Calculated properties

* NiAuSn (I4/mmm), -1.5% uniaxial strain along [100]: GGA-PBEsol lowest zone-center optical phonon frequency (negative if imaginary) 60.57 cm⁻¹
* SrAuCuGe₂ (I-4m2, tetragonal), +0.75% (001) biaxial strain: HSE12 V/N 20.2 Å3/atom
* chalcopyrite MgSiN2 (I-42d), +3% biaxial strain in the (001) plane: HSE calculated energy gap 4.89 eV [measured: unstrained MgSiN2 (wurtzite-type superstructure, orthorhombic, Pna21): band gap 5.6 eV (powder, X-ray absorption and emission spectroscopy)]
* WPd₃ (I4/mmm, tetragonal), uniaxially strained by +1% along [110]: HSE V/N 14.7 Å3/atom
* In4AlGaP2As4 (Cm), +1.5% biaxial strain in the (001) plane, other dimensions held: HSE (remark: without LO-TO splitting) ω_max(Γ) 346 cm⁻¹
* In₂GeF₄ (I4/mmm, tetragonal): rVV10 V/N 17.9 Å3/atom
* manganic fluoride (MnF₃) (R-3c, rhombohedral), fixed CoF₃ cell: GGA-PBEsol highest Γ-point phonon frequency of the simulation cell 539.4 cm⁻¹, highest spin magnetic moment among all atomic sites 3.427 μB [measured: unstrained MnF3 (monoclinic, C2/c): ordered moment 4 μB (for Mn, neutron diffraction)]
* MgAg2Al2 (C2/m), +3.6% biaxial strain in the (001) plane: HSE (remark: doubtful) energy difference ΔE with respect to the unstrained lattice 17.47 meV per atom